Calculated properties

At the MACE-MPA-0 (machine-learned potential) level, η-AuSn4 (space group Ccce) (under uniaxial strain of +0.8% in the [001] direction) (remark: without LO-TO splitting) shows a top zone-centre optical mode of 121 cm⁻¹. According to r²SCAN, ZrNbV4 (space group F-43m) (+0.5% uniaxial strain along [111]) has an electronic density of states near the Fermi level (within about 0.2 eV) of 1.811 states/eV per atom, an E(ε) − E(0) of -0.024 meV per atom and an axial stress under uniaxial loading (tensile positive) of -0.052 GPa. When FePd3 (L1_2, Pm-3m) at ambient pressure is measured, a = 3.848 Å. According to r²SCAN, L12 FePd3 (space group Pm-3m) (at 7.5 GPa) has a cell length a of 3.814 Å, a mass per unit volume of 11.23 g/cm3, a mean NN distance of 2.697 Å, a shortest Pd–neighbor distance in the first coordination shell of 2.697 Å, a longest Pd bond length in the first coordination shell of 2.697 Å and a relative change in volume ΔV/V0 of -3.592 %. At the HSE level, Zn2AlGa3O8 (space group R-3m) shows a calculated energy band gap of 4.74 eV. At the r²SCAN level, BeHg2Te3 (space group Cmc2_1) shows a lowest optical phonon frequency at Γ (imaginary shown as negative) of 22.20 cm⁻¹. According to GGA-PBEsol, ScYPt2 (space group P4/mmm) (remark: without LO-TO splitting) has a top zone-centre optical mode of 258 cm⁻¹. According to vdW-DF-cx, Sn3Si5 (space group P-43m) has a ΔEf of 0.15 eV atom⁻¹. At the r²SCAN level, LuCoBN (space group P4/nmm) (lattice fixed to that of YCoBN) shows a mean NN distance of 1.858 Å and an average Lu-site bond length (5 nearest neighbors) of 2.426 Å. According to PET-MAD-S 1.6+D3(BJ) (machine-learned potential), AtBr3 (space group Cmc2_1) (remark: doubtful: it relaxed to a cell whose proportions differ from the given one's by over 8%) has a mean atomic volume of 36.1 Å^3/atom. According to PET-OMat-S (machine-learned potential), Al4NP2As (space group P-4m2) has an elastic stiffness constant C44 of 62.25 GPa, a VRH Poisson's ratio of 0.271, a HV (empirical estimate) of 7.464 GPa, a longitudinal wave speed cL in a polycrystal of 7.309 km s⁻¹, a speed of sound (shear waves, polycrystal) of 4.096 km s⁻¹ and an elastic-constant Debye temperature TD of 515.7 K. According to r²SCAN, La2CoRh2Ni (space group C2/m) (under uniaxial strain of +1.6% in the [010] direction) (remark: without LO-TO splitting) has a top zone-centre optical mode of 234 cm⁻¹. At the GGA-PBEsol level, Ag2ZnSiO4 (space group I-4) (remark: doubtful: the gap is so narrow that the bands may be inverted) shows an average electron effective mass of 0.27 mₑ. At the r²SCAN+rVV10 level, In2BiSbS2 (space group Cm) shows a calculated lowest direct bandgap of 1.226 eV. According to PET-OMat-S (machine-learned potential), Ca4Au2SbP (space group P2/m) has a bulk modulus B of 48 GPa. According to HSE, In2B4As3Bi3 (space group P3m1) has a calculated energy band gap of 0.00 eV. As measured, NbSe2 (P-6m2) at ambient pressure has a volume of 22.24 Å³/atom (diffraction). According to rVV10, 1T-NbSe2 (space group P-3m1) (at 8 GPa) has a mean atomic volume of 20.0 Å^3/atom. At the r²SCAN+D3(BJ)-ATM level, Hf5TiIn2 (space group C222) shows a mean atomic volume of 21.0 Å^3/atom. At the rVV10 level, WSTe (space group P-3m1) shows a mean atomic volume of 22.4 Å^3/atom. At the r²SCAN+SOC level, La3Ga2 (space group I4/mmm) ((001)-plane biaxial strain: +3%) shows an electronic density of states near the Fermi level (within about 0.2 eV) of 1.232 states/eV per atom and a half-trace of the in-plane stress tensor (compression negative) of 1.046 GPa. At the r²SCAN level, HfHgS2 (space group P3m1) shows a mean atomic volume of 26.8 Å^3/atom. According to HSE12s, Mg2V4CN (space group P-3m1) has a calculated energy band gap of 0.00 eV. According to r²SCAN, Al5PAsSb3 (space group Imm2) has a ΔEf of -0.39 eV atom⁻¹. According to PET-MAD-S 1.6 (machine-learned potential), Co4ZrTaSi4 (space group Cmmm) (-0.8% biaxial strain in the (001) plane) has a mean atomic volume of 12.8 Å^3/atom. According to HSE, In2GaN2As (space group P3m1) (remark: doubtful: it includes the strain energy of another functional's geometry) has a ΔEf of 0.00 eV atom⁻¹.